First-principles data

Calculations on UNi3 (P-4m2) with r²SCAN (remark: the magnetic order is undecided) yield a net magnetic moment of 0.45 μB/atom. With band alignment in G0W0 (on r2SCAN's bands), we obtain for the (0001) surface of MgHf2N3F (R-3m) an ionisation energy by G0W0 of 5.16 eV and an electron affinity by G0W0 at the most stable face of 2.76 eV. With r²SCAN, we obtain for a (114)-oriented Ru5ZnAl7 surface (P-1) a work function of 4.77 eV. With r²SCAN, we obtain for a (011)-oriented NaAlGeO4 surface (Pna21) a surface energy of 1.11 J/m2. With r²SCAN, we obtain for Zr3GeO (Cmcm) a density of 7.17 g/cm³, an energy above competing phases of 27 meV/atom, a cohesive energy of 6.38 eV/atom and a states at Fermi level of 0.35 per eV per atom. Calculations on La2BeB7 (P4bm) with r²SCAN yield a net magnetic moment of 0.00 μB/atom. With r²SCAN, we obtain for a (20-21)-oriented LaNi2Rh3 surface (P6/mmm) (no spin) a work function of 3.92 eV. With r²SCAN, we obtain for Cu2Ir13O30 (Pm) (remark: the magnetic order is undecided) a net magnetic moment of 0.02 μB/atom. With r²SCAN, we obtain for KTaN2 (I-42d) a density of 5.61 g/cm³, an energy above competing phases of 7 meV/atom and a cohesive energy of 5.71 eV/atom. Calculations on a (11-26)-oriented Sr3Ir2O9 surface (R-3c) with r²SCAN yield a surface energy of 0.68 J/m2. With r2SCAN+rVV10, we obtain for Sc3Zr6Ga2Ge6Te (Pnma) a net magnetic moment of 0.00 μB/atom. Calculations on He(i) in YNi5Si2 (Immm) with r²SCAN yield a change of the cell's net moment with one He atom added of 0.00 μB. Calculations on Ni5Pt6 (P1) with r²SCAN yield a net magnetic moment of 0.60 μB/atom. Calculations on CrAl3C3 (P63/mmc) (compare: mixture) with RPBE yield a volume in RPBE of 11.05 Å³ per atom, a formation energy in RPBE of 0.067 eV per atom and a largest moment on an atom in RPBE of 2.41 μB. With GGA-PBEsol, we obtain for barium orthoplumbate (Pbam) a shear modulus of 33 GPa and a Young's modulus of 88 GPa. With RPBE, we obtain for a (001)-oriented Fe3Pt surface (P4/mmm) (slab: large) an adsorption energy of H by RPBE of -0.26 eV, an adsorption energy of N by RPBE of -1.17 eV and an adsorption energy of H less that of N by RPBE of 0.92 eV. With the study of a defect (r2SCAN+rVV10, against HSE06's band edges), we obtain for Cu(Ge) in GeMo2Te4Cl2 (P-3m1) a defect's formation energy in mid-gap, under the growth that favours it of -1.61 eV. Calculations on Ni2Pd5 (I4/mmm) with r²SCAN yield a shear modulus of 64 GPa and a Young's modulus of 173 GPa. With HSEsol, we obtain for Ba7EuZr2Ti6O24 (R3m) a calculated band gap of 1.38 eV. With r²SCAN, we obtain for GaSbO3 (R-3) a density of 5.10 g/cm³, an energy above competing phases of 14 meV/atom and a cohesive energy of 4.51 eV/atom. Calculations on ordered BeSn0.5Si0.5As2 (Pc) with the study of doping limits (r2SCAN, against HSE06's band edges) yield a p-type doping limit above the valence-band top of -0.61 eV and a n-type doping limit below the conduction-band bottom of 0.23 eV. With r²SCAN, we obtain for ZrNiSi2 (P4/nmm) a density of 5.64 g/cm³, an energy above competing phases of 107 meV/atom, a cohesive energy of 5.59 eV/atom and a states at Fermi level of 0.54 per eV per atom. With r²SCAN, we obtain for BaSr2(AsO4)2 (R-3m) a volume of 14.4 Å³/atom. With r²SCAN, we obtain for BaZr6Nb2Sb4S24 (P-31m) a density of 3.23 g/cm³ and a cohesive energy of 4.77 eV/atom. With r²SCAN, we obtain for Nd2ZnO4 (P42/ncm) (remark: 4f moments left out) a net magnetic moment of 0.00 μB/atom. As measured, LuAuSn (F-43m) has a volume of 23.58 Å³/atom (diffraction). Calculations on LuAuSn (F-43m) with r²SCAN yield a volume of 24.1 Å³/atom. Calculations on ordered Ge0.6875Si0.3125O2 (Cmmm) with evGW0 yield a calculated band gap of 5.16 eV. With HSE, we obtain for BeAl2SiO6 (Pnma) a calculated band gap of 7.98 eV. With GGA-PBEsol, we obtain for ordered Zr0.5Ti0.5Ge0.5Si1.5 (C2) a shear modulus of 102 GPa and a Young's modulus of 247 GPa. Calculations on Rb4CdW2O6F6 (R-3m) with r2SCAN+rVV10 yield a calculated band gap of 3.69 eV. Measurements on MnCl2 (R-3m) find a cohesive energy of 240.4 kcal/mol. Measurements on MnCl2 (hexagonal, R-3m) find a density of 2.98 g/cm³ (298 K). With r2SCAN+rVV10, we obtain for manganese dichloride (P-3m1) a density of 3.11 g/cm³, an energy above competing phases of -412 meV/atom and a cohesive energy of 3.68 eV/atom. Calculations on Mg2ZnO3 (Pnma) with HSE yield a calculated least direct gap of 4.46 eV.